DFT results

Al₃VO₆ [R3], Ti-for-vanadium substitution (Ti(V)), 1 in 4 by vdW-DF-C09 (remark: doubtful: it includes the strain energy of another functional's geometry) => substitution energy -1.85 eV
rock-salt CsCl [Fm-3m], neutral Cs vacancy, 32-atom cell by PBEsol0 (remark: doubtful: the run may have ended in a false, metastable or unconverged electronic or spin state) => calculated widest gap near the Fermi level 4.198 eV, calculated gap between filled and empty levels 2.729 eV, net spin moment of the cell 0.999 μB, largest spin moment on one atom 0.111 μB; vs measured: undoped CsCl (Pm-3m): band gap 8.2 eV
AlGaO₃ [R32] by SevenNet-l3i5 (machine-learned potential) => volume 9.4 Å³ per atom
AsN, sheet by LDA => ionization energy 5.22 eV
CaMnFeAs2 [I-4m2], (100) surface, 3.8 Å film by LDA (remark: doubtful: it includes the strain energy of another functional's geometry) => surface energy 1.43 J/m²
NbS₂Cl₂ [C2/m] by PBE+D3(BJ) => lattice constant a 6.209 Å, lattice constant b 11.07 Å, lattice constant c 6.598 Å; vs measured: a = 6.278, b = 11.091, c = 6.693 Å (crystal structure determination, on the paper's own axes)
Mo₄STe₇ [P3m1], neutral interstitial Cu atom (Cuᵢ), 36-atom cell, from the pure elements by rev-vdW-DF2 => formation energy 0.76 eV
GeSiO4 [C2] by PBE => electron effective mass 0.66 electron masses
ZrHf₂S₅Te [Cm] by PBE+D3(BJ) (remark: doubtful) => density of states within about 0.2 eV of the Fermi level 0.098 states/eV per atom
Ir, neutral interstitial C atom (Cᵢ), 27-atom cell by PBEsol => largest shift of a host atom 0.108 Å
Al₅PAs₄ [Imm2] by PET-OMat-S (machine-learned potential) => lowest optical phonon at the zone centre (negative if imaginary) 76.61 cm⁻¹
Sn₂GeSi [P3m1], neutral antisite Sn on the Ge sublattice (SnGe) (next to 1 Ge and 3 Sn), 32-atom cell, from the pure elements by WC (remark: doubtful: it includes the strain energy of another functional's geometry) => formation energy 0.29 eV